Calculated properties

Compound, Space group, System, Theory, Result, lab value
ZnAlPSe, R3m, -, DFT-HSE06, calculated direct band gap 2.95 eV; calculated E_gap with SO coupling 2.46 eV, -
Li10Mg9Ta4O24, P1, -, DFT-HSE06, calculated direct band gap 5.97 eV, -
GaAl3N4, I-42m, -, DFT-HSE06, calculated direct band gap 4.61 eV; calculated E_gap with SO coupling 4.59 eV, "Al0.75Ga0.25N (alloy, wurtzite, P63mc): band gap = 5.25 eV (film, 300 K, deep-UV photoluminescence)"
tetragonal Y2Ge2O7, -, -, DFT-HSE06, calculated direct band gap 5.87 eV; density ρ 5.02 g/cc; formation energy ΔEcp relative to the most competing phases -42 meV per atom, -
Bi3Mg2Br4, P3, no spin, r²SCAN+rVV10, calculated direct band gap 0.54 eV, -
Sr2IrO4, P-62m, -, DFT-HSE06, calculated direct band gap 1.45 eV, "Sr2IrO4 (layered perovskite, K2NiF4-derived, I41/acd): smallest direct gap = 0.43 eV (single crystal, 10 K, spectroscopic ellipsometry)"
Sr2Mg2Sb2Te, R-3m, -, DFT-HSE06, calculated direct band gap 2.41 eV; calculated E_gap with SO coupling 1.44 eV, -
N-phase NaNbO3, -, -, HSE06+D3, calculated direct band gap 4.37 eV; calculated E_gap with SO coupling 4.34 eV; density ρ 4.71 g/cc; formation energy ΔEcp relative to the most competing phases -51 meV per atom, "NaNbO3 (Pbcm): smallest direct gap = 4.45 eV (295 K, spectroscopic ellipsometry), band gap = 3.78 eV (295 K, spectroscopic ellipsometry); NaNbO3 (orthorhombic, Pbcm): density = 4.55 g/cm³"
Cd2RuCl6, Pnnm, -, DFT-HSE06, calculated direct band gap 2.57 eV, -
SrLa2O4, P3m1, -, DFT-HSE06, calculated direct band gap 4.97 eV, -
MgZn3Te4, I-42m, -, DFT-HSE06, calculated direct band gap 2.46 eV; calculated E_gap with SO coupling 2.16 eV, "MgZn3Te4 (alloy, F-43m): band gap = 2.4 eV (UV-vis-NIR transmittance)"
Ba2GeO4, Pnma, -, DFT-HSE06, calculated direct band gap 5.94 eV; calculated E_gap with SO coupling 5.93 eV, -
Sb2O5, C2/c, -, DFT-r2SCAN, calculated direct band gap 1.40 eV, -
27R-SiC, R3m, -, DFT-HSE06, calculated direct band gap 4.20 eV; density ρ 3.24 g/cc; formation energy ΔEcp relative to the most competing phases -276 meV per atom, "density = 3.21 g/cm³ (27R); SiC (cubic, F-43m): smallest direct gap = 6.0 eV (300 K)"
PbTi3O7, P2_1/m, -, DFT-HSE06, calculated direct band gap 3.79 eV; calculated E_gap with SO coupling 3.42 eV; density ρ 5.77 g/cc; formation energy ΔEcp relative to the most competing phases -3 meV per atom, "density = 5790 kg/m³, or 5.79 g/cm³ (monoclinic)"
BaSr2Ca2Si2N6, C2/c, -, DFT-HSE06, calculated direct band gap 2.92 eV, -